* SnRaF6 in R-3, 12 GPa: r2SCAN calculated smallest direct gap 6.511 eV
* In4N2PAs in I-4, +1.5% biaxial strain in the (001) plane: HSE06 calculated smallest direct gap 0.272 eV, energy relative to the unstrained cell 3.171 meV/atom, mean in-plane stress, positive in tension 1.588 GPa
* ZnHgO2 in I-42d, at the lattice parameters of CdZnO2: r2SCAN0+SOC calculated smallest direct gap 1.095 eV
* hexagonal CrSi2: HSE06 calculated smallest direct gap 1.636 eV; vs experiment: smallest direct gap = 0.67 eV (optical absorption)
* AuSr2O2Br in R-3m: LDA calculated smallest direct gap 2.499 eV
* HfSeTe in P3m1: HSE12s calculated smallest direct gap 1.338 eV
* SnAlAuS4 in I-4, at the lattice parameters of AgAlSnS4: HSE06 calculated smallest direct gap 2.161 eV
* MoTe2 in P-6m2, +1% biaxial strain in the (0001) plane: RS-DDH calculated smallest direct gap 1.325 eV; vs experiment: MoTe2 (P63/mmc): smallest direct gap = 1.06 eV (roughly, as the A exciton's energy, at an unstated temperature, by spectroscopic ellipsometry, on exfoliated multilayer flakes)
* Zr2Pt2GaSb in I-42d, +2.4% uniaxial strain along [110]: r2SCAN calculated smallest direct gap 1.083 eV
* GaSb-I, 4 GPa: WC calculated smallest direct gap 0.439 eV; vs experiment: GaSb (sphalerite, F-43m) at ambient pressure: band gap = 0.72 eV (at Γ)
* Ga5B3As8 in R3m: GW (G₀W₀@PBE) calculated smallest direct gap 0.864 eV
* BiBr3 in C2/m, +1% (001) biaxial strain: r2SCAN+SOC calculated smallest direct gap 2.148 eV